LDA predicts that an ultrathin sheet of MoWSe4 [C2/m] (2 layers) has an electron affinity (EA) of 4.22 eV.

LDA gives an ultrathin sheet of Zr2Se3S3 [Pm] (2 layers) (remark: doubtful) an electron affinity (EA) of 5.17 eV.

PBE+D3(BJ) gives a sheet of 1T-SnSe2 [P-3m1] (3 layers) an electron affinity (EA) of 5.24 eV. In the lab, SnSe2 (P-3m1) shows an electron affinity of 5.18 eV (n-type).

PBEsol gives Hg2Cd2S3Se(11-20) surface [P3m1] (6.4 Å film) an electron affinity (EA) of 4.37 eV.

PBEsol+D3 predicts that an ultrathin sheet of 1T-SnSSe (4 layers) (remark: doubtful) has an electron affinity (EA) of 5.05 eV.

PBE predicts that Ga3P2As(100) surface [I-4m2] (7.8 Å film) has an electron affinity (EA) of 3.99 eV.

rSCAN gives B2NP(11-20) surface [R3m] (7.2 Å film) an electron affinity (EA) of 4.73 eV.

HSEsol predicts that Ga3SbAs2(11-20) surface [P3m1] (6.3 Å film) has an electron affinity (EA) of 4.54 eV.

PBEsol gives InCuSe2(11-20) surface [R3m] (8.2 Å film) an electron affinity (EA) of 4.51 eV. Experimentally, InCuSe2 (chalcopyrite, I-42d) has an electron affinity of 4.58 eV (300 K).

PBEsol gives HgCdSSe(11-20) surface [R3m] (8.5 Å film) an electron affinity (EA) of 4.59 eV.

SCAN predicts that GaIn3N4(010) surface [Cm] (6.9 Å film) has an electron affinity (EA) of 4.74 eV.

PBEsol predicts that LaOBiTe2(110) surface [P4/nmm] (8.5 Å film) has an electron affinity (EA) of 4.10 eV.

HSE06@PBE predicts that a sheet of In2TeS has an electron affinity (EA) of 3.32 eV.

PBEsol+D3(BJ) predicts that an ultrathin sheet of Ga2TeSe [P3m1] (3 layers) (remark: doubtful) has an electron affinity (EA) of 3.85 eV.

PBE predicts that Al3Ga2Sb4As(11-20) surface [R3m] (4.3 Å film) has an electron affinity (EA) of 3.73 eV.

PBE+D3 gives a sheet of Bi2Sb2STe5 [Pm] (3 layers) (remark: doubtful) an electron affinity (EA) of 4.95 eV.

PBEsol gives AlAs(110) surface (14.1 Å film) an electron affinity (EA) of 4.61 eV. Experimentally, AlAs (F-43m) has an electron affinity of 3.5 eV (approximate value).

HSE06 gives AlIn3Sc2N6(010) surface [C2/m] (9.6 Å film) an electron affinity (EA) of 3.17 eV.

r2SCAN+D4 gives chalcopyrite GaAgS2(110) surface (6.1 Å film) an electron affinity (EA) of 3.79 eV.

PBE gives an ultrathin sheet of Bi2Sb4Se6Te3 an electron affinity (EA) of 4.54 eV.

PBE predicts that huebnerite WMnO4(001) surface (10.0 Å film) has an electron affinity (EA) of 4.14 eV.

PBE0@PBE gives rock-salt CaSe(110) surface (12.5 Å film) an electron affinity (EA) of 1.72 eV. In the lab, CaSe (Fm-3m) shows an electron affinity of 2.32 eV (temperature dependence of conductivity and thermionic emission).

HSE06@PBE gives chalcopyrite MgSiN2(110) surface [I-42d] (4.9 Å film) an electron affinity (EA) of 2.73 eV.

PBE0@PBE gives the (001) surface of beta-TaNO [P21/c] (5.1 Å film) an electron affinity (EA) of 4.06 eV.

HSE06 predicts that Al2NP(11-20) surface [P3m1] (6.9 Å film) has an electron affinity (EA) of 3.34 eV.

PBE predicts that GaTlTe2(101) surface [I4/mcm] (7.9 Å film) has an electron affinity (EA) of 3.73 eV.

PBEsol predicts that the (001) surface of BaAg2SnSe4 [I222] (12.9 Å film) has an electron affinity (EA) of 4.39 eV.

HSE06@PBE gives Te2As2S(010) surface [C2/m] (7.7 Å film) an electron affinity (EA) of 4.12 eV.

r2SCAN gives an ultrathin sheet of 2H-SnS2 [P-3m1] (4 layers) an electron affinity (EA) of 5.22 eV. As measured, SnS2 (P-3m1) has an electron affinity of 4.16 eV (single crystal, 300 K, slight surface contamination, possible band bending, XPS and IPES).

PBEsol gives ZnMgO2(11-20) surface [P3m1] (4.9 Å film) an electron affinity (EA) of 3.46 eV.

LAK predicts that SnSiGe2(11-20) surface [R3m] (4.2 Å film, hydrogen-capped) has an electron affinity (EA) of 2.91 eV.

PBE+D3(BJ) predicts that the (110) facet of orthorhombic tridymite (SiO2) [C222_1] (13.2 Å film) has an electron affinity (EA) of 5.00 eV. When SiO2 (amorphous) is measured, the electron affinity is 0.9 eV (300 K, approximate).